MoCrTaC$_3$ [P3m1, no. 156] by DFT (r2SCAN) => net magnetic moment 0.4 μB/atom
CoNi2Cu2 [R-3m] by EAM (force field) => bulk modulus 146 GPa
Al$_6$Ga [C2/m, no. 12] by DFT-PBEsol (remark: doubtful: the k-mesh, or the interpolation on it, may be too coarse) => density of states within about 0.2 eV of the Fermi level 0.392 states/eV per atom
LaAsIn$_2$O$_6$ [P-3m1, no. 164] by DFT-PBEsol => hole mass (harmonic mean over directions) 2.190 m_e
ReMoS$_4$ [P-6m2, no. 187] by DFT (LDA) (remark: doubtful: it includes the strain energy of another functional's geometry) => formation energy -0.8 eV/atom
RuO$_2$ (ruthenia) [P4$_2$/mnm, no. 136], under an applied pressure of 3 GPa by DFT (LDA) => density of states within about 0.2 eV of the Fermi level 0.536 states/eV per atom
monoclinic silver orthovanadate, +3% biaxial (001) strain at constant perpendicular cell length by DFT-PBEsol => hole mass (harmonic mean over directions) 1.185 m_e, energy relative to the unstrained cell 7.327 meV/atom, mean in-plane stress, positive in tension 2.808 GPa
delafossite silver chromium dioxide [R-3m, no. 166] by DFT-PBE (remark: not the ground state) => volume 12 Å³/atom; vs experiment: volume = 11.90 Å³/atom (diffraction)
AlGa$_2$In$_3$Sb$_6$ [P3m1, no. 156], P3m1 configuration, 25% heteroatomic pairs by HSEsol (remark: doubtful: the step to a band edge, which was taken from another method's bands, may not hold here) => calculated band gap 0.2 eV
Ge$_2$Sc$_2$S$_5$ [P-3m1, no. 164] by DFT-PBE => mean electron effective mass 0.38 m_e
Ga$_2$Se$_2$Te [R-3m, no. 166], fixed Sb$_2$Se$_2$Te cell by rVV10 => density of states within about 0.2 eV of the Fermi level 0.543 states/eV per atom
BaSrTi$_2$O$_6$ (BST 50/50) [R3m, no. 160] by DFT-PBE => mean electron effective mass 1.17 m_e
HfSiC$_2$ [P6$_3$mc, no. 186] by DFT-PBE => calculated band gap 1.1 eV
ordered Mn$_3$Ga$_{0.5}$Al$_{0.5}$ [Cmmm, no. 65] by PET-OMat-S (machine-learned potential) => bulk modulus 126 GPa
CdI2-type stannic selenide by GW (G0W0 from LDA) => calculated band gap 0.7 eV; vs experiment: band gap = 1.0 eV
Hf$_2$LaKO$_6$ [Amm2, no. 38] by DFT-PBE (remark: doubtful) => mean electron effective mass 0.78 m_e
AlBiO$_3$ [R3m, no. 160], uniaxial [11-20] strain of -0.75% by DFT-PBEsol => calculated band gap 2.3 eV
Tl$_2$CO$_3$ (dithallium carbonate) [C2/m, no. 12], +4.5% biaxial (010) strain at constant perpendicular cell length by DFT (r2SCAN) => energy relative to the unstrained cell 10.26 meV/atom, mean in-plane stress, positive in tension 2.101 GPa
Zn$_2$CdMgTe$_4$ [Cm, no. 8], (001) in-plane biaxial strain of +1.5% by PBE+D3(BJ) => mean electron effective mass 0.11 m_e
TaAlK$_4$Cl$_{12}$ [R-3m, no. 166], (10-10) in-plane biaxial strain of +0.8% by DFT-PBEsol => volume 27 Å³/atom
cubic perovskite caesium lead fluoride, uniaxial [111] strain of -0.5% by DFT (LDA) => energy relative to the unstrained cell 0.102 meV/atom, uniaxial stress, positive in tension -0.137 GPa
PtSbTe$_3$ [R-3m, no. 166] by vdW-DF2 => formation energy -0.1 eV/atom
Co$_2$Ir [P-3m1, no. 164] by DFT-PBEsol => density of states within about 0.2 eV of the Fermi level 0.954 states/eV per atom, spin polarisation near the Fermi level -19.50 %, largest spin moment on one atom 1.650 μB
ZrNF (zirconium nitride fluoride) [F-43m, no. 216] by DFT-PBEsol (remark: doubtful) => mean distance to the nearest neighbour 2.232 Å